Simulation summary

BLYP+D3 predicts that GeGaPSe (No. 156) has a volume of 24.2 Å^3/atom.
PET-MAD-S 1.6 (machine-learned potential) predicts that Cu3TlSe2 (No. 12) (+1.5% biaxial strain in the (001) plane) has a volume of 19.9 Å^3/atom.
PET-OMat-S (machine-learned potential) gives copper(I) tetracyanoborate (No. 215) (-1% biaxial strain in the (110) plane) a volume of 16.0 Å^3/atom.
r²SCAN predicts that chalcopyrite AgAlSe2 (I-42d) (+1% uniaxial strain along [001]) has a volume of 24.6 Å^3/atom. Experimentally, unstrained AgAlSe2 (I-42d) has a volume of 23.83 Å³/atom (diffraction).
PET-OMat-S (machine-learned potential) gives AlCo2Ta2 (No. 127) a volume of 14.5 Å^3/atom.
r2SCAN+rVV10 predicts that TaPtS4 (P2/m) has a volume of 20.0 Å^3/atom.
DFT-LDA predicts that Fe7Pb (I4/mmm) has a volume of 11.9 Å^3/atom.
PET-OMat-S (machine-learned potential) predicts that Au4Pd3La2 (No. 69) has a volume of 20.4 Å^3/atom.
MACE-MPA-0+D3(BJ) (machine-learned potential) gives GaLaBi2O6 (No. 146) a volume of 14.8 Å^3/atom.
GGA-PBEsol gives Au8Fe3 (No. 12) (spins ferromagnetic) a volume of 15.7 Å^3/atom.
r2SCAN+rVV10 gives cupric oxide (No. 64) a volume of 10.0 Å^3/atom. Experiment gives CuO (C2/c) a volume of 9.85 Å³/atom (diffraction).
GGA-PBEsol gives Au5Ta (No. 123) (+1.5% uniaxial strain along [100]) a volume of 17.3 Å^3/atom.
PET-OMat-S (machine-learned potential) gives CoMo5Ta2 (No. 47) a volume of 15.7 Å^3/atom.
r²SCAN gives Zn3MgCa3 (No. 44) a volume of 25.9 Å^3/atom.
r²SCAN predicts that ordered Cd0.25Zn0.75O (No. 115) has a volume of 12.9 Å^3/atom.
optB88-vdW predicts that Ag8Ge (I4/mmm) has a volume of 18.2 Å^3/atom.
PET-MAD-S 1.6 (machine-learned potential) gives Sc4SeS4 (No. 12) a volume of 20.4 Å^3/atom.
GAM predicts that Pt2Pd3Ni3 (Pmmm) (remark: doubtful) has a volume of 14.3 Å^3/atom.
r²SCAN gives AlIrNbLi (No. 111) (+1.6% biaxial strain in the (100) plane) a volume of 15.0 Å^3/atom.
r2SCAN+rVV10 predicts that Mo3Se2S2Te2 (No. 8) (at 4.5 GPa) has a volume of 19.7 Å^3/atom.
WC gives SnLa (No. 221) a volume of 29.8 Å^3/atom.
r2SCAN+rVV10 gives C3H3BrN2O3 (P21/m) (at 6 GPa) a volume of 9.2 Å^3/atom.
DFT-LDA gives CdI2-type nickel dioxide (remark: doubtful: it relaxed to a cell whose proportions differ from the given one's by over 8%) a volume of 9.2 Å^3/atom.
r²SCAN gives HfTiGe2O8 (C2/m) a volume of 10.4 Å^3/atom.